Computed values

Within HSEsol, Sc$_{6}$Zn$_{5}$Sn(010) (Cmmm) (21.3 Å film) is found to have a work function Φ of 3.86 eV.

MgIrZn$_{2}$(100) (I$\bar{4}$m2) (7.5 Å film) was studied in PBEsol, where its specific surface energy equals 1.52 J m⁻².

Within PBEsol, Mn$_{2}$Co$_{3}$Ge (P$\bar{3}$m1) is found to have a length of lattice vector a of 3.989 Å, a c-axis length of 9.786 Å, a density of 8.847 g/cm3, an average distance from each atom to its closest neighbor of 2.437 Å and a shortest interatomic distance of 2.427 Å.

Within HSE06, SrYCuSe$_{3}$(001) (P2$_{1}$/m) (8.7 Å film) is found to have a specific surface energy of 0.37 J m⁻².

A (110) slab of HfCu$_{2}$In (about 9 Å thick, with Au for the outermost Cu) was studied in HISS, where its calculated VBM–CBM gap equals 0.00 eV.

A (110) slab of PdAl (about 10 Å thick, with In for the outermost Al) was studied in BLYP, where its work function Φ equals 3.89 eV.

Within vdW-DF-cx, a neutral Si vacancy (site 1 of 4) in SnGe11Si4 (P1) (32-atom cell, from the pure elements) (remark: doubtful: it includes the strain energy of another functional's geometry) is found to have a formation enthalpy of 2.27 eV.

Within SevenNet-l3i5 (machine-learned potential), Ti$_{3}$GaC (Cmcm) is found to have a formation energy of -0.69 eV per atom.

B at the Si position (site 3 of 5) in GeSi$_{5}$ (Cc) (1 in 60) was studied in LDA (remark: doubtful: it includes the strain energy of another functional's geometry), where its substitution energy equals 0.65 eV.

Within r²SCAN, a neutral O interstitial in NbWIrO$_{9}$ (P3) (36-atom cell, from the pure elements) is found to have a formation enthalpy of 1.20 eV.

VHfTaC$_{3}$(100) (I4mm) (7.8 Å film) was studied in PBEsol, where its work function Φ equals 3.88 eV.

Within r²SCAN, Hf$_{2}$CuGa(110) (Fm$\bar{3}$m) (6.9 Å film) is found to have a specific surface energy of 1.81 J m⁻².

A neutral Mo vacancy (site 1 of 3) in W2Mo3S6Se4 (Cm) (30-atom cell) was studied in r2SCAN+rVV10, where its calculated largest E$_{g}$ near the Fermi energy equals 0.382 eV and its calculated ε(lowest unoccupied) − ε(highest occupied) equals 0.094 eV.

Within r²SCAN, a neutral Zn vacancy in TaRhCoZn (F-43m) (32-atom cell) is found to have a density of states within about 0.4 eV of the Fermi energy of 0.397 states/eV per atom, an electron spin polarization in an energy window around E$_{F}$ of 66.69 %, a cell spin magnetic moment of 6.234 μ_B and a highest spin magnetic moment among all atomic sites of 1.194 μ_B.

CdGa$_{2}$GeO$_{6}$ (C2/c) was studied in r2SCAN+D3(BJ), where its calculated VBM–CBM gap equals 2.37 eV.

Pt$_{10}$PbGeP$_{2}$ (I4/mmm) was studied in r²SCAN, where its density of states within about 0.4 eV of the Fermi energy equals 0.386 states/eV per atom.

Within r²SCAN, a neutral Fe vacancy (site 1 of 5) in Fe$_{14}$AlSi (P4/mmm) (32-atom cell, from the pure elements) is found to have a formation enthalpy of 2.00 eV.

YScSe$_{2}$(11$\bar{2}$0) (R3m) (5.7 Å film) was studied in LDA, where its density of states within about 0.2 eV of the Fermi energy equals 0.691 states/eV per atom.

Within r²SCAN, O at the N position (site 2 of 8) in Mg$_{3}$ZnSi$_{4}$N$_{8}$ (P1) (12.5% O) is found to have a length of lattice vector a of 4.991 Å, a unit-cell edge length b of 5.278 Å, a c-axis length of 6.557 Å, a mean dopant–neighbour distance over the 2 closest atoms of 1.720 Å and a relative change in mean atomic volume of 2.687 %.

Sb at the Pb position in laurionite-type HPbOI (12.5% Sb) was studied in HSE06, where its length of lattice vector a equals 7.974 Å, its unit-cell edge length b equals 4.260 Å, its c-axis length equals 10.63 Å, its mean dopant–neighbour distance over the 3 closest atoms equals 2.199 Å and its relative change in mean atomic volume equals 0.847 %.

BaAuBiSe3 (P21/m) was studied in PBEsol, where its length of lattice vector a equals 8.649 Å, its unit-cell edge length b equals 4.246 Å, its c-axis length equals 9.360 Å, its density equals 7.747 g/cm3, its average distance from each atom to its closest neighbor equals 2.853 Å and its conventional unit cell angle β equals 103.3 degrees.

Hf$_{2}$SeS$_{3}$ (Pm) was studied in r2SCAN+D3(BJ), where its mean bond length at the S site for 3-fold coordination equals 2.541 Å and its mean bond length at the Se site for 3-fold coordination equals 2.665 Å.

Within r2SCAN+D3(BJ)-ATM, Rh$_{5}$Ge$_{3}$(100) (Pbam) (13.5 Å film) is found to have a work function Φ of 4.52 eV.

EuPdGe$_{3}$ (I4mm) was studied in PBEsol, where its magnetization M equals 1.35 Bohr magnetons per atom.

Mg$_{4}$Ag$_{3}$Ge(11$\bar{2}$0) (R$\bar{3}$m) (4.7 Å film) was studied in r²SCAN, where its average distance from each atom to its closest neighbor equals 2.793 Å, its film thickness measured between the outermost atomic centers equals 2.609 Å and its shortest interatomic distance equals 2.780 Å.

Within r2SCAN+D4, Cu at the Cd position (site 1 of 2) in MgCd$_{3}$Te$_{4}$ (Amm2) (1 in 12) is found to have a substitution energy of 1.62 eV.

Mn at the Si position in CsCl-type CoSi (Pm$\bar{3}$m) (1 in 16) was studied in PBEsol, where its density of states within about 0.4 eV of the Fermi energy equals 0.662 states/eV per atom, its electron spin polarization in an energy window around E$_{F}$ equals -37.46 %, its cell spin magnetic moment equals 13.52 μ_B and its highest spin magnetic moment among all atomic sites equals 3.292 μ_B.

YScAuAg (P4mm) was studied in HSE06, where its calculated VBM–CBM gap equals 0.00 eV.

rutile SnO$_{2}$ (P4$_{2}$/mnm) was studied in HSE06, where its calculated VBM–CBM gap equals 2.90 eV. Measurements on it find a band gap of 3.8 eV (rutile, powder, UV-vis-NIR diffuse reflectance).

Within PBEsol, the (010) surface of Sr2Pd2Ga (C2/c) (11.9 Å film) is found to have a density of states within about 0.2 eV of the Fermi energy of 0.531 states/eV per atom.

Within TM, ScHf3Al8 (P3m1) is found to have a density of states within about 0.4 eV of the Fermi energy of 0.411 states/eV per atom.

Within HSE06, PbFCl-type GdOCl(100) (5.8 Å film) is found to have an ionization potential (IP) of 6.37 eV.